Within GGA-PBEsol, a (010) slab of ordered NiGe0.5Si0.5 [P21/m] (10.1 Å film) is found to have an E_vac − EF of 4.77 eV.
A (11-20) slab of VNbN2 [P3m1] (4.7 Å film) was studied in GGA-PBE, where its E_vac − EF equals 3.57 eV.
Within PW91, a (010) slab of h-TiAl2 (12.1 Å film) is found to have an E_vac − EF of 4.26 eV.
A (010) slab of Hf4CN [Cmmm] (7.6 Å film) was studied in GGA-PBE, where its E_vac − EF equals 3.47 eV.
Within DFT-LDA, the (11-20) surface of Nb2CO [P-6m2] (9.0 Å film) is found to have an E_vac − EF of 3.96 eV.
Within PBE+rVV10L, the (110) surface of W3Mo2 [C2/m] (12.6 Å film) is found to have an E_vac − EF of 4.35 eV.
Within BLYP, a (100) slab of ScTaAl2 [Pmn21] (3.8 Å film) is found to have an E_vac − EF of 3.48 eV.
Experiment gives IrSi (Pnma) a work function of 5.08 eV (photoemission in UHV). Within GGA-PBEsol, the (001) surface of MnP-type IrSi [Pnma] (6.3 Å film) is found to have an E_vac − EF of 4.97 eV.
A (001) film of ordered PtGe0.5Si0.5 (about 7 Å thick (on the ordered crystal's own axes), with V for the outermost Ge) was studied in r2SCAN+rVV10, where its E_vac − EF equals 4.70 eV.
Within PBE+D3(BJ), a sheet of ZrSeTe [P-3m1] (1 layer) is found to have an E_vac − EF of 4.88 eV.
A (010) slab of SnSi2CGe2 [Imm2] (7.7 Å film) was studied in GGA-PBEsol, where its E_vac − EF equals 4.96 eV.
A (11-20) slab of ordered Cd0.5Zn0.5 [P-6m2] (5.8 Å film) was studied in PW91, where its E_vac − EF equals 3.86 eV.
A sheet of TaNbW2S8 was studied in revPBE, where its E_vac − EF equals 5.81 eV.
P substituting for S (site 2 of 5) in a sheet of Hf2Zr3S10 (1 in 20) was studied in GGA-PBE, where its E_vac − EF equals 6.23 eV.
Within GGA-PBE, a (11-20) slab of AuInSn [R-3m] (7.0 Å film) is found to have an E_vac − EF of 4.17 eV.
Within GGA-PBE, a (0001) slab of Ti3Pb [P63/mmc] (4.7 Å film) is found to have an E_vac − EF of 4.20 eV.